Calculated properties

Within PBE+D3(BJ), Y2GeI2 (#166) is found to have an a-axis length of 4.190 Å and a cell length c of 31.30 Å. When it is measured, a = 4.213, c = 31.48 Å (3-layer polytype).
The point defect Mo(Ta) in AgTaS3 (#63) (1-in-6 replacement) was studied in r²SCAN, where its a-axis length equals 3.357 Å, its lattice parameter b equals 14.19 Å, its cell length c equals 7.757 Å, its mean dopant–neighbour distance over the 8 closest atoms equals 2.542 Å and its relative variation of the volume per atom equals -0.840 %.